DFT results

lead zirconium tin oxide (Pb2ZrSnO6) [No. 99], cell parameters taken from Pb2ZrTiO6 | PBE | theoretical minimum direct band gap 2.533 eV
LuCrO3 [Pnma] | SevenNet-l3i5 (machine-learned potential) (remark: not the ground state) | minimum optical phonon frequency ω_min at the Γ point (imaginary modes negative) 66.85 1/cm
silver nitrate [No. 160] | rSCAN | atomic volume 12.1 A^3/atom [experimental value: AgNO3 (Pbca): volume 12.97 Å³/atom (diffraction)]
ordered Ta0.5Nb0.5C [No. 166] | PBE | mean density of states in a window of roughly ±0.2 eV centred on E_F 0.334 states/eV per atom | mean Fermi speed 7.522 10⁵ m/s
intermetallic Ag2CuAl9 [No. 123], +2.4% equibiaxial strain in (001), other strain components zero | EAM (force field) | energy difference ΔE with respect to the unstrained lattice 11.72 meV per atom | avg. in-plane stress (+ = tension) 4.375 GPa
HfSnTe3S [No. 6], +4.5% shear, axes [010] and [100] | PBE+D3(BJ) | energy difference ΔE with respect to the unstrained lattice 1.396 meV per atom | shear stress σ_s 0.340 GPa
yttrium nickel silicide (Y3Ni6Si2) [No. 229], ε_[111] = +1.2%, uniaxial | PBE | atomic volume 15.5 A^3/atom
lead sulfide, isolated sheet | MS2 | m_e* 0.16 m0